Calculated properties

Task: estimate the DFT (PBEsol) result for rhombohedral FeAsO$_3$ in R3m (remark: not the ground state).
Answer: highest spin moment of any atom 3.956 μ_B

In the lab, unstrained HfO2 (amorphous) shows a band gap of 5.7 eV (electron energy loss spectroscopy).
Task: estimate the HSE06@PBE result for HfO2 in P42/nmc (+1.5% uniaxial strain along [001]).
Answer: calculated band gap 6.5 eV

Task: estimate the PET-MAD-S 1.6+D3(BJ) (machine-learned potential) result for monoclinic SnPtS$_4$ in P2/m (remark: without LO-TO splitting).
Answer: highest-frequency Γ mode without LO–TO splitting 338 cm⁻¹

Task: estimate the rigid-ion Morse (force field) result for TiSiO4 in P-3m1.
Answer: bulk modulus 107 GPa

Q: What does HSE06 hybrid DFT give for β-germanium nitride?
A: The calculated smallest direct gap is 3.515 eV.

Task: estimate the CHGNet 0.3.0 (machine-learned potential) result for rhombohedral ordered Mg$_{0.5}$Cd$_{0.5}$S$_{0.5}$Te$_{0.5}$ in R3m (biaxial ε$_∥$ = -0.5%, (11$\bar{2}$0) plane).
Answer: atomic volume 29 Å³/atom

Task: estimate the r2SCAN+rVV10 result for tetragonal ZnGeSe$_2$ in P4mm.
Answer: ΔE$_f$ -0.1 eV atom⁻¹

Task: estimate the r2SCAN meta-GGA result for Sc1 Se2 Te2 V1 in No. 187.
Answer: D(E) averaged from about 0.2 eV below to about 0.2 eV above E$_F$ 0.528 states/eV per atom, near-E$_F$ spin polarization -24.97 % and highest spin moment of any atom 1.358 μ_B

Q: What does DFT (PBE) give for trigonal ordered Mg$_{0.5}$Cd$_{0.25}$Zn$_{0.25}$O in P3m1 (biaxial ε$_∥$ = +2.4%, (11$\bar{2}$0) plane) (remark: without LO-TO splitting)?
A: The highest-frequency Γ mode without LO–TO splitting is 578 cm⁻¹.

Task: estimate the DFT (PBEsol) result for ScAlN2 in C2/m.
Answer: atomic volume 10 Å³/atom

Q: What does WC give for tetragonal YScN$_2$ in P4/mmm?
A: The atomic volume is 13 Å³/atom.

Q: What does PW91 give for cubic Si$_4$GeC$_3$ in P$\bar{4}$3m?
A: The atomic volume is 13 Å³/atom.

Q: What does MACE-MPA-0 (machine-learned potential) give for tetragonal CaLiNiP$_2$ in I$\bar{4}$m2?
A: The bulk modulus is 81 GPa.

Q: What does WC give for tetragonal In$_3$As$_2$Sb in I$\bar{4}$m2?
A: The atomic volume is 31 Å³/atom.

Q: What does DFT (PBE) give for tetragonal Sr$_2$TiSnO$_6$ in I4/m?
A: The static k value is 35.

As measured, ZrGeTe (P4/nmm) has a volume of 21.42 Å³/atom (diffraction).
Q: What does DFT (PBE) give for tetragonal ZrGeTe in P4/nmm?
A: The atomic volume is 22 Å³/atom.

Q: What does HSE06@PBE give for orthorhombic GeTeO$_4$ in Cmmm?
A: The calculated band gap is 1.3 eV.

Q: What does DFT (PBEsol) give for trigonal In$_5$BN$_6$ in P31m (remark: doubtful: it includes the strain energy of another functional's geometry)?
A: The ΔE$_f$ is -0.2 eV atom⁻¹.

Task: estimate the PBE+D3(BJ) result for LaLiH2F2 in R3m.
Answer: calculated density 4.290 g/cm³, average nearest-neighbor distance ⟨d$_{NN}$⟩ 2.057 angstrom, a 3.779 angstrom, unit-cell parameter c 17.45 angstrom and mean distance d$_{avg}$ of the 8 nearest atoms from the La site 2.365 angstrom

Task: estimate the CHGNet 0.3.0 (machine-learned potential) result for Zr2CrN3 in P-6m2 (at 4 GPa).
Answer: atomic volume 11 Å³/atom

Q: What does PET-OMat-S (machine-learned potential) give for CoCu4 in R-3m?
A: The atomic volume is 12 Å³/atom.

When Fe3Pt (Pm-3m) is measured, the saturation moment per atom is 2.15 μB.
Q: What does RPBE give for L12-ordered Fe$_3$Pt?
A: The net magnetic moment μ is 2.1 μB/atom.

Q: What does DFT-LDA give for trigonal PbSnCSe in P3m1?
A: The lowest ω$_{opt}$(Γ) (< 0 if imaginary) is 17.11 cm⁻¹.

Q: What does r2SCAN meta-GGA give for monoclinic Ti$_2$V$_2$Si$_3$Ni in Pm?
A: The D(E) averaged from about 0.2 eV below to about 0.2 eV above E$_F$ is 0.682 states/eV per atom.